Calculated properties

In experiments on SiC (F-43m), the Debye temperature is 1200 K (3C, 300 K). HSE06+D3 predicts that 3C-SiC [F-43m] has a Debye temperature of 1199 K.
Experiment gives Cd (P63/mmc) a = 2.979, c = 5.618 Å (HCP). DFT-PBEsol predicts that hcp Cd [P63/mmc, No. 194] has a unit-cell edge length a of 2.967 angstrom and a c lattice constant of 5.483 angstrom.
Experimentally, ZrN (Fm-3m) has a C44 of 138 GPa (295 K, neutron scattering). B3LYP gives rock-salt ZrN [Fm-3m] an elastic stiffness constant C33 of 524 GPa, an elastic stiffness constant C44 of 124 GPa and an elastic stiffness constant C66 of 124 GPa.
When PbCl2 (Pnma) is measured, the band gap is 4.88 eV (orthorhombic, 298 K). PBE+D3 predicts that cotunnite (PbCl2) [Pnma] has a calculated smallest direct gap of 3.94 eV.
When LiAl(PO4)(OH) (P-1) is measured, the volume is 8.90 Å³/atom (diffraction). HSE06+D3 predicts that LiAl(PO4)(OH) [P-1, No. 2] has an average volume per atom of 8.7 Å3/atom.
Experimentally, LuH2 (Fm-3m) has a formation enthalpy of -208 kJ/mol. revPBE+D3 predicts that fluorite-type LuH2 [Fm-3m, No. 225] has a ΔHf of -0.72 eV/atom.
Experimentally, CuInSe2 (I-42d) has a volume of 24.24 Å³/atom (diffraction). revTPSS predicts that α-CuInSe2 has an average volume per atom of 24.5 Å3/atom.
PBE0 gives pyrite-type NiSe2 [Pa-3, No. 205] a calculated smallest direct gap of 2.61 eV.
HSEsol predicts that wittichenite (BiCu3S3) (remark: the highest polar mode's) has a TO phonon frequency at Γ of 358 cm^-1.
In the lab, ScF3 (Pm-3m) shows a = 4.011 Å (ReO3 type, 298 K). SCAN predicts that cubic ScF3 has a unit-cell edge length a of 4.018 angstrom.
When K2Se (Fm-3m) is measured, a = 7.68 Å (fluorite, X-ray diffraction). DFT-r2SCAN gives antifluorite K2Se [Fm-3m, No. 225] a unit-cell edge length a of 7.676 angstrom.
When Li2ZrO3 (C2/c) is measured, the formation enthalpy is -1757.3 kJ/mol (298 K). DFT-PBE predicts that monoclinic Li2ZrO3 [C2/c, No. 15] has a ΔHf of -2.74 eV/atom.